First-principles data

Formula  Symmetry  System  Theory  Result  experiment
monoclinic ZrO₂  P2₁/c, monoclinic  at 6 GPa  PET-OMAD-S (machine-learned potential)  G_VRH 98.31 GPa; E_Hill 248.2 GPa; Poisson's ratio (Hill) 0.262; longitudinal sound velocity vl (polycrystalline) 7.045 km/s; transverse sound velocity vt of the polycrystalline aggregate 4.000 km/s; elastic Debye temperature θD 593.5 K  ZrO2 (monoclinic, P21/c) at ambient pressure: shear modulus = 96.3 GPa (polycrystal, 298 K), Young's modulus = 244 GPa (polycrystal, 298 K), Poisson's ratio = 0.3 (ceramic); ZrO2 (phase not stated) at ambient pressure: longitudinal speed of sound = 7020 m/s (ceramic, sample density 5.70 g/cm3), transverse speed of sound = 3660 m/s, or 3.66 km/s (ceramic, sample density 5.70 g/cm3)
zinc-blende AlAs  F-43m  -  GGA-PBEsol  G_VRH 39.42 GPa; E_Hill 100.1 GPa; C11 107.8 GPa; C12 54.55 GPa; C44 51.26 GPa; Poisson's ratio (Hill) 0.269  shear modulus = 44 GPa, Young's modulus = 116 GPa, C11 = 120.2 GPa, C12 = 57.2 GPa (zinc blende, 300 K), C44 = 59.9 GPa (zinc blende, 77 K), Poisson's ratio = 0.26 (zincblende)
rhombohedral ordered Mg₀.₅Zn₀.₅Se  R-3m, rhombohedral  -  GGA-PBEsol  G_VRH 35.25 GPa; E_Hill 91.07 GPa; C11 124.1 GPa; C12 51.76 GPa; C13 42.95 GPa  -
KMgH3  Pm-3m  -  GGA-PBE  G_VRH 31.69 GPa; E_Hill 73.13 GPa; C11 67.20 GPa; C12 19.20 GPa; C44 38.17 GPa  -
hexagonal NbMo₂CN₂  P-6m2, hexagonal  -  PET-OMat-S (machine-learned potential)  G_VRH 213.0 GPa; E_Hill 528.9 GPa; C11 604.2 GPa; C12 201.3 GPa; C13 174.2 GPa; C33 769.1 GPa  -
B1 LiCl  -  -  GGA-PBEsol  G_VRH 23.73 GPa; E_Hill 58.12 GPa; C11 63.55 GPa; C12 20.95 GPa; C44 25.51 GPa  shear modulus = 19.26 GPa (rock salt, 295 K, Hill average of single-crystal constants, ultrasonic pulse), Young's modulus = 47.97 GPa (NaCl structure, polycrystal, 298 K, Voigt-Reuss-Hill average of single-crystal constants, from single-crystal elastic constants), C11 = 49.27 GPa (single crystal, 300 K), C12 = 23.1 GPa (single crystal, 295 K), C44 = 24.95 GPa (single crystal, 295 K)
trigonal NbVSi (niobium vanadium silicide)  P3m1, trigonal  -  PET-OMAD-S (machine-learned potential)  G_VRH 33.00 GPa; E_Hill 92.34 GPa; C11 197.0 GPa; C12 104.9 GPa; C13 138.5 GPa; C33 241.3 GPa  -
diamond-cubic Ge  Fd-3m  at 4 GPa  GGA-PBEsol  G_VRH 51.93 GPa; E_Hill 129.9 GPa; C11 136.0 GPa; C12 62.17 GPa; C44 65.27 GPa  Ge (Fd-3m): C44 = 67.1 GPa (at room temperature, by ultrasonic waves, on a single crystal); Ge (Fd-3m) at ambient pressure: shear modulus = 54.8 GPa, Young's modulus = 138 GPa, C11 = 129 GPa (single crystal, 300 K), C12 = 48.3 GPa (single crystal, 298 K, adiabatic)
trigonal BaAlGeH  P3m1, trigonal  +0.8% uniaxial deformation along [0001]  GGA-PBEsol  G_VRH 39.35 GPa; E_Hill 93.59 GPa; C11 128.2 GPa; C12 30.03 GPa; C13 24.80 GPa  -
B1 RbCl  -  -  PET-OMAD-S (machine-learned potential)  G_VRH 8.41 GPa; E_Hill 21.54 GPa; C11 37.85 GPa; C12 5.57 GPa; C44 5.27 GPa; highest Gamma-point phonon wavenumber of the calculated cell 120.7 cm^-1  shear modulus = 7.63 GPa (rock salt, 295 K, Hill average from single-crystal stiffnesses, ultrasonic pulse), Young's modulus = 19 GPa (polycrystal, 298 K), C11 = 36.45 GPa (rock salt, single crystal), C12 = 6.2 GPa (rock salt, single crystal), C44 = 4.7 GPa (295 K)
tetragonal NbP (niobium phosphide)  I4₁md, tetragonal  -  GGA-PBEsol  G_VRH 118.1 GPa; E_Hill 296.9 GPa; C11 350.8 GPa; C12 164.7 GPa; C13 133.0 GPa; C33 288.0 GPa  C11 = 350 GPa (tetragonal non-centrosymmetric, single crystal, 77 K, ultrasound pulse-echo), C33 = 280 GPa (tetragonal, 1.8 K, ultrasound pulse-echo with density)
Cs2SnBr4Cl2  I4/mmm  -  GGA-PBEsol  G_VRH 6.28 GPa; E_Hill 15.85 GPa; highest Gamma-point phonon wavenumber of the calculated cell 279.7 cm^-1; energy relative to the composition-weighted average of Cs₂SnCl₆ and Cs₂SnBr₆ in their Fm-3m forms 3.749 meV/atom; Poisson's ratio (Hill) 0.262; longitudinal sound velocity vl (polycrystalline) 2.146 km/s  -
hexagonal CdTe  -  -  Stillinger-Weber (force field)  G_VRH 15.35 GPa; E_Hill 38.93 GPa; energy relative to zinc blende 0.00 meV/atom; Poisson's ratio (Hill) 0.269; longitudinal sound velocity vl (polycrystalline) 2.894 km/s; transverse sound velocity vt of the polycrystalline aggregate 1.628 km/s  CdTe (F-43m): shear modulus = 14.2 GPa; CdTe (zincblende, F-43m): Young's modulus = 37 GPa, Poisson's ratio = 0.41, longitudinal speed of sound = 3.4 km/s (300 K), transverse speed of sound = 1.7 km/s (300 K)
rock-salt CsF  Fm-3m  -  GGA-PBEsol  G_VRH 10.95 GPa; E_Hill 28.82 GPa; C11 50.46 GPa; C12 13.89 GPa; C44 7.67 GPa  shear modulus = 9.61 GPa (NaCl structure, polycrystal, 298 K, Voigt-Reuss-Hill average of single-crystal constants, from single-crystal elastic constants), Young's modulus = 25.41 GPa (NaCl structure, polycrystal, 298 K, Voigt-Reuss-Hill average of single-crystal constants, from single-crystal elastic constants), C11 = 44.06 GPa (NaCl structure), C12 = 15.4 GPa (rocksalt), C44 = 7.03 GPa (NaCl structure, single crystal, 298 K, adiabatic, ultrasonic)
hexagonal Ti-Rh-Al compound TiRhAl₂  P-6m2, hexagonal  -  PET-MAD-S 1.6 (machine-learned potential)  G_VRH 54.29 GPa; E_Hill 142.2 GPa; C11 166.0 GPa; C12 82.86 GPa; C13 104.0 GPa; C33 233.8 GPa  -
trigonal V₂C (vanadium carbide)  P-3m1, trigonal  -  PET-OMAD-S (machine-learned potential)  G_VRH 89.16 GPa; E_Hill 235.4 GPa; C11 427.8 GPa; C12 115.3 GPa; C13 113.7 GPa; C33 422.1 GPa  -
cubic Ta-W-Nb-Ru compound TaWNbRu  F-43m, cubic  -  MACE-MPA-0 (machine-learned potential)  G_VRH 111.7 GPa; E_Hill 300.8 GPa; C11 492.4 GPa; C12 244.8 GPa; C44 104.3 GPa; Poisson's ratio (Hill) 0.347  -
CdCS3  R-3c  -  SevenNet-0+D3(BJ) (machine-learned potential)  G_VRH 11.78 GPa; E_Hill 33.01 GPa; C11 87.24 GPa; C12 60.03 GPa; C13 45.17 GPa; C33 54.01 GPa  -
C49 TiSi₂  -  -  PET-OMAD-S (machine-learned potential)  G_VRH 99.31 GPa; E_Hill 238.4 GPa; Poisson's ratio (Hill) 0.200; longitudinal sound velocity vl (polycrystalline) 8.002 km/s; transverse sound velocity vt of the polycrystalline aggregate 4.899 km/s; elastic Debye temperature θD 669.4 K  TiSi2 (C49, Cmcm): Young's modulus = 142 GPa (film, wafer curvature); TiSi2 (Cmcm): Poisson's ratio = 0.27 (film, substrate curvature and X-ray diffraction); TiSi2 (Fddd): shear modulus = 116.9 GPa (single crystal, Hill average of Nakamura's measured elastic constants), longitudinal speed of sound = 8.629 km/s (single crystal, Hill average of Nakamura's measured single-crystal elastic constants), transverse speed of sound = 5.34 km/s (at room temperature, from the elastic constants, on a single crystal), Debye temperature = 727 K (single crystal, from elastic constants, Hill average of Nakamura's measured single-crystal elastic constants)
NaYSe2  R-3m  -1.6% biaxial strain in the (0001) plane  GGA-PBEsol  G_VRH 27.58 GPa; E_Hill 68.77 GPa; C11 98.46 GPa; C12 28.19 GPa; C13 24.94 GPa  -
trigonal ordered ZnS₀.₅Se₀.₅  P3m1, trigonal  -1.5% equibiaxial strain in (0001)  GGA-PBEsol  G_VRH 30.74 GPa; E_Hill 81.52 GPa; C11 122.1 GPa; C12 61.37 GPa; C13 47.16 GPa  -
hexagonal MoP (molybdenum phosphide)  P-6m2, hexagonal  at 6 GPa  PET-OMAD-S (machine-learned potential)  G_VRH 123.2 GPa; E_Hill 316.8 GPa; C11 338.4 GPa; C12 149.9 GPa; C13 208.4 GPa; C33 469.6 GPa  -
hexagonal CaCuN (calcium copper nitride)  P6₃/mmc, hexagonal  -  GGA-PBEsol  G_VRH 52.91 GPa; E_Hill 136.6 GPa; C11 208.5 GPa; C12 114.3 GPa; C13 53.97 GPa; C33 150.2 GPa  -
tetragonal GaB₂P₃  I-4m2, tetragonal  -  PET-MAD-S 1.6 (machine-learned potential)  G_VRH 104.7 GPa; E_Hill 249.5 GPa; C11 273.4 GPa; C12 44.25 GPa; C13 79.22 GPa; C33 264.0 GPa  -